| formula | symmetry | functional | remark | result | experimental value |
|---|---|---|---|---|---|
| tetragonal YPS4 | I-4 | PBEsol | - | elastic Debye temperature 276.0 K | - |
| trigonal Hf2TaC3 | P-3m1 | PBEsol | - | density of states within about 0.2 eV of the Fermi level 0.234 states/eV per atom; shear modulus (Hill average) 213.7 GPa; Young's modulus (Hill average) 511.4 GPa; elastic constant C11 557.2 GPa; elastic constant C12 132.7 GPa; elastic constant C13 152.8 GPa | - |
| trigonal CoAgAl3 | P3m1 | revPBE | doubtful: it includes the strain energy of another functional's geometry | formation energy -0.2 eV/atom | - |
| cubic AuGa2 | Fm-3m | PBEsol | - | lattice constant a 6.083 Å; density 9.929 g/cm³; mean distance to the nearest neighbour 2.634 Å | a = 6.076 Å (C1) |
| AuInSb | P4/nmm | PBEsol | - | bulk modulus 79 GPa | - |
| wurtzite BP | P63mc | PBEsol | without LO-TO splitting | highest zone-center phonon 808 cm-1 | BP (zinc blende, F-43m): highest zone-centre phonon 794 cm⁻¹ (300 K, Raman scattering) |
| PdTi | P4/mmm | PBEsol | - | density 8.583 g/cm³; mean distance to the nearest neighbour 2.752 Å; lattice constant a 2.787 Å; lattice constant c 3.843 Å; mean distance from the Ti site to its 12 nearest neighbours 2.764 Å | - |
| L12 AgPt3 | Pm-3m | EAM (force field) | - | energy of mixing from Pt and Ag in the Fm-3m structure 137.7 meV/atom | - |